Calculated properties

Q: What does DFT (PBE) give for MgSnN2 in P3m1?
A: The bulk modulus B$_{0}$ is 114 GPa.

Task: estimate the MACE-MPA-0+D3(BJ) (machine-learned potential) result for ScY$_{2}$AlO$_{6}$ in No. 187 (with the lattice vectors of ScIn$_{2}$AlO$_{6}$).
Answer: bulk modulus B$_{0}$ 205 GPa

Q: What does GFN1-xTB (tight binding) give for PbGe$_{15}$ in No. 156?
A: The bulk modulus B$_{0}$ is 65 GPa.

Q: What does DFT (PBEsol) give for MoSiC2 in P3m1?
A: The bulk modulus B$_{0}$ is 230 GPa.

Task: estimate the DFT (PBE) result for Li$_{3}$NbS$_{4}$ in No. 215.
Answer: bulk modulus B$_{0}$ 12 GPa

Q: What does DFT (PBE) give for CsCl-type CaPd in Pm-3m?
A: The bulk modulus B$_{0}$ is 55 GPa.

Task: estimate the PET-OMAD-S (machine-learned potential) result for In$_{7}$P$_{5}$As$_{2}$ in No. 5 (C2-ordered, unlike-pair fraction 48%).
Answer: bulk modulus B$_{0}$ 62 GPa

In experiments on FePd3 (Pm-3m), the bulk modulus is 188 GPa (atomically ordered cubic (Cu3Au type), single crystal, high-pressure single-crystal neutron diffraction).
Task: estimate the PET-OMat-S (machine-learned potential) result for L12 FePd$_{3}$.
Answer: bulk modulus B$_{0}$ 145 GPa

Q: What does DFT (PBEsol) give for WS3 in Pm-3m?
A: The bulk modulus B$_{0}$ is 105 GPa.

Task: estimate the DFT (PBEsol) result for HfGe$_{4}$SiN$_{8}$ in No. 160.
Answer: bulk modulus B$_{0}$ 234 GPa

Q: What does MACE-MPA-0 (machine-learned potential) give for Mg$_{2}$CdZn$_{3}$O$_{6}$ in No. 156?
A: The bulk modulus B$_{0}$ is 114 GPa.

Q: What does DFT (PBEsol) give for Cs$_{2}$InGaSe$_{4}$ in No. 121?
A: The bulk modulus B$_{0}$ is 22 GPa.

Q: What does PET-OMat-S (machine-learned potential) give for GaAl$_{2}$PAs$_{2}$ in No. 8?
A: The bulk modulus B$_{0}$ is 69 GPa.

In experiments on BaSi2 (Pnma), the bulk modulus is 27.9 GPa.
Task: estimate the DFT (PBEsol) result for trigonal barium disilicide in No. 164.
Answer: bulk modulus B$_{0}$ 57 GPa

Q: What does DFT (PBEsol) give for MgLu$_{2}$Ga in No. 225?
A: The bulk modulus B$_{0}$ is 62 GPa.

Task: estimate the MACE-MPA-0 (machine-learned potential) result for NbTiO$_{4}$ in No. 7.
Answer: bulk modulus B$_{0}$ 165 GPa